Simulation summary

crystal  space group  system  functional  remark  result  experiment
Hf4 O12 Sn1 Zr1  I222, no. 23  -  PBE  doubtful: it includes the strain energy of another functional's geometry  E_f -2.9 eV/atom  -
Ag1 In1 Sn1  Amm2, no. 38  (010) slab, film thickness 3.5 Å  r2SCAN  -  DOS near EF (about ±0.2 eV) 0.590 states/eV per atom  -
Nb1 W6  Fmmm, no. 69  -  PBE  -  cell volume per atom 16 Å³/atom  -
Fe1 Hg1 Pt2  P4/mmm, no. 123  -  PBE  -  lowest zone-center optical phonon frequency (negative if imaginary) 52.63 cm-1  -
HfZrN2  P-6m2  -  PBE  -  a-axis lattice constant 3.173 Å; lattice parameter c 5.473 Å  -
Cl2 Cs3 I2 K1  I4/mmm, no. 139  -  PET-OMAD-S (machine-learned potential)  -  Debye temperature from elastic constants 119.7 K  -
C15 ZrV2  -  neutral zirconium vacancy defect (Va(Zr)), V-rich environment, 24 atoms per supercell  SevenNet-l3i5 (machine-learned potential)  -  defect formation enthalpy ΔHf 3.2 eV  -
Al4 Ga1 In5 Sb10  Pm, no. 6  -  PBEsol  -  avg. distance from Ga to its 4 NNs 2.670 Å; avg. distance from In to its 4 NNs 2.793 Å  -
ferroelectric orthorhombic zirconium oxide  -  niobium dopant on a zirconium site (Nb(Zr)), 1 of 8 replaced  LDA  doubtful: it includes the strain energy of another functional's geometry  substitution energy E_sub 3.4 eV  -
Ge1 Si3 W2  Amm2, no. 38  -  SevenNet-0 (machine-learned potential)  -  lowest zone-center optical phonon frequency (negative if imaginary) 66.56 cm-1  -
Cs4Au7Sn2  R-3m  Al substituting for Sn, 1 in 4  PBEsol  -  substitution energy E_sub 0.1 eV  -
WP2  C2/m  Se substituting for P (8-fold site), 1 in 24  PBEsol  -  substitution energy E_sub 1.1 eV  -
alpha-quartz silicon(IV) oxide  -  (0001) slab, film thickness 5.5 Å  HSE06@PBE  -  calculated E_gap 5.3 eV  bulk SiO2 (α-quartz, P3121): band gap 8.9 eV
B2 Nb2 O7 S1  Cm, no. 8  -  PBEsol  -  cell volume per atom 10 Å³/atom  -
Pb3 S3 Se2 Sn3 Te1  Cm, no. 8  -  PBE  -  cell volume per atom 28 Å³/atom  -
P2 S3 Y4  P-6m2, no. 187  -  LDA  -  cell volume per atom 23 Å³/atom  -
Cd1 Se1 Te1 Zn1  R3m, no. 160  (11-20) slab, film thickness 4.4 Å  HSE06@PBE  -  VBM depth below vacuum 6.1 eV  -
elemental lead (Pb)  -  (0001)-oriented slab, roughly 15 Å in thickness, outermost Pb sites occupied by Cd  PBEsol  -  calculated E_gap 0.0 eV  -
Si3 Sn1  P2/m, no. 10  (100) slab, 22.8-Å-thick slab passivated with hydrogen  SCAN  doubtful: it includes the strain energy of another functional's geometry  surface energy referenced to the bulk and molecular H2 0.211 J/m²  -
tin(IV) oxide (SnO2)  P3_221, no. 154  (0001) slab, film thickness 8.5 Å  PBE+D3  -  electron affinity χ 5.6 eV  SnO2 (P42/mnm): electron affinity 5 eV
In3 N4 Sc1  Pm-3m, no. 221  -  r2SCAN  -  density ρ 7.452 g/cm³; average nearest-neighbor distance ⟨dNN⟩ 2.315 Å; a-axis lattice constant 4.630 Å; avg. distance from In to its 6 NNs 2.315 Å; avg. distance from Sc to its 6 NNs 2.315 Å  -
La4 O9 Y2  P-1, no. 2  -  HSE06@PBE  -  calculated maximum gap around the Fermi energy 5.707 eV; calculated HOMO-LUMO gap 5.707 eV  -
Al2 Co1 Cu1  Cmme, no. 67  (110) slab, film thickness 8.5 Å  LDA  -  DOS near EF (about ±0.2 eV) 0.516 states/eV per atom  -
Al1 B1 N2  R3m, no. 160  (11-20) slab, film thickness 5.7 Å  HSE03  -  VBM depth below vacuum 5.9 eV  -
stannite copper manganese tin sulfide  I-42m, no. 121  nickel dopant on a copper site (Ni(Cu)), 1 of 8 replaced  PBEsol  -  substitution energy E_sub 0.2 eV  -
Lu1 Ni2 Si2  I4/mmm, no. 139  neutral nickel vacancy defect (v(Ni)), 25-atom supercell at -1% (001) epitaxial strain  r2SCAN  -  DOS near EF (about ±0.4 eV) 0.553 states/eV per atom  -
C2 Mo1 W1  Pmm2, no. 25  nitrogen dopant on a carbon site (N(C)) (next to 2 Mo and 4 W), 1 of 16 replaced  BLYP  -  DOS near EF (about ±0.4 eV) 0.162 states/eV per atom  -
Ca3 F8 Pb1  Pm-3m, no. 221  oxygen dopant on a fluorine site (O(F)), 1 of 16 replaced  MS2  doubtful: it includes the strain energy of another functional's geometry  substitution energy E_sub 3.1 eV  -
As1 Ga3 Sb2  I-4m2, no. 119  (100) slab, film thickness 4.2 Å  PBEsol  -  electron affinity χ 4.1 eV  -
WMoS2Se2  Pm  -  GW (G0W0 from PBE)  -  calculated E_gap 1.3 eV  WMoS2Se2 (alloy, P63/mmc): optical gap 1.74 eV (nanostructure, UV-Vis absorbance)
Sn4Se5S3  Cm  sheet, 2 layers  PBE+D3(BJ)  doubtful  conduction-band effective mass 0.34 m0  -
α-anhydrous magnesium chloride  R-3m, no. 166  isolated sheet, 2 ML  LDA  -  calculated E_gap 5.4 eV  bulk MgCl2 (R-3m): band gap 9.2 eV